1. Au4Gd2O9 (P4_2/mnm, #136): r2SCAN compression modulus 92 GPa
2. Tl2Sb2O9P2 (P-1, #2): r2SCAN shear elastic modulus 6 GPa, Young's modulus 15 GPa
3. Mg2GaSbN4 (I-42m), temperature: 300: Boltzmann equation in r2SCAN κl,avg at T = 300 K (r²SCAN) 74.8 W/m-K, worst-direction phonon thermal conductivity kph at 300 K (Boltzmann transport, r2SCAN) 66.96 W/m-K, κL anisotropy (max/min) at 300 K from the r²SCAN phonon BTE 1.18, mean ratio of phonon line width to phonon frequency at 300 K (DFT-BTE, r2SCAN) 0.40 %, relative coherence contribution to the lattice thermal conductivity at 300 K (BTE, r2SCAN) 0.25 %
4. VB2O4 (C2/c, #15): r2SCAN net spin moment 0.00 μB per atom
5. AlIn3F6 (R-3, #148): r2SCAN cell volume per atom 16.9 Å³/atom
6. La3Al2O7 (I4/mmm), (103) surface: r2SCAN+rVV10 specific surface energy 1.58 J m-2
7. Re2NbTa (Fm-3m, #225): r2SCAN formation energy per atom -0.43 eV atom⁻¹
8. SnIr2LiGe2 (P6_3/mmc, #194): r2SCAN net spin moment 0.00 μB per atom
9. Fe8MnTa6TiSb8 (F-43m, #216), double counting: fixed, bands: r2scan, kelvin: 600: r2SCAN+DMFT at 600 K with a fixed double counting, paramagnetic, with an assumed rate for phonons (remark: with mostly assumed scattering) electrical resistivity at 600 K from dynamical mean-field theory 557 μΩ·cm, DMFT thermopower in the paramagnetic state at 600 K 115 μV/K
10. Os7Ga12Al12 (Pm-3): HSE06 calculated VBM–CBM gap 0.45 eV
11. PtMgO3 (R-3, #148), (0001) slab: r2SCAN specific surface energy 0.95 J m-2
12. V4C3 (R-3m), (10-14) surface: r2SCAN specific surface energy 2.38 J m-2
13. Sc2TaCo3 (Cmmm): r2SCAN compression modulus 136 GPa
14. TiZr3Pb4O12 (Pm, #6): HSE06, of the electrons alone, at long wavelengths birefringence Δn 0.062, refractive index n 2.289
15. wurtzite InAs: G0W0 with spin-orbit coupling calculated VBM–CBM gap 0.30 eV; vs experiment: InAs (wurtzite, P63mc): band gap = 0.44 eV (nanostructure, 300 K, polarized photocurrent spectroscopy)
16. Ta4Ti3Ca5N12 (P-3m1, #164): r2SCAN volumetric mass density 7.45 g/cm³, atomization energy per atom 6.28 eV atom⁻¹, total density of states (TDOS) at EF 0.298 per eV per atom
17. PdSiSe3 (C2/m, #12): AMSET without the carriers' screening of phonons (r2SCAN's bands fitted to HSE06's, with spin-orbit coupling) AMSET hole drift mobility at T = 900 K 6 cm²/(V s), p-type Seebeck coefficient S (10¹⁹ cm⁻³, 900 K, AMSET) 591 μV/K, μh (AMSET, 900 K, second-best axis) 6 cm²/(V s), hole POP scattering rate at 900 K (undoped crystal) 86.7 per ps, relative contribution of polar optical phonons to hole scattering in the pure crystal at 900 K 63 %, thermoelectric power factor (PF) anisotropy ratio, best/worst axis, with hole doping optimized for the best axis (AMSET, T = 900 K) 2.9
18. geikielite (TiMgO3) (R-3, #148): r2SCAN compression modulus 179 GPa; vs experiment: bulk modulus = 161 GPa (single crystal, high-pressure single-crystal X-ray diffraction)
19. Zn7Al2Br4O14H14Cl2F4 (P-1, #2): r2SCAN+rVV10 cell volume per atom 12.3 Å³/atom
20. (NO)(SO2)(BF4) (P-1): rev-vdW-DF2 formation energy per atom -1.69 eV atom⁻¹
21. ErHgGa (P63mc): r2SCAN cell volume per atom 21.5 Å³/atom
22. K3TaNb2O12B2 (Cm, #8), (111) slab: r2SCAN (remark: may be polar) specific surface energy 1.15 J m-2
23. UHg3O6 (R-3, #148), (12-32) slab: r2SCAN specific surface energy 0.35 J m-2
24. AlCo8Fe3Mn4 (Pm-3m, #221): r2SCAN volumetric mass density 8.02 g/cm³, decomposition energy (negative if stable) 25 meV/atom, atomization energy per atom 4.50 eV atom⁻¹, total density of states (TDOS) at EF 0.49 per eV per atom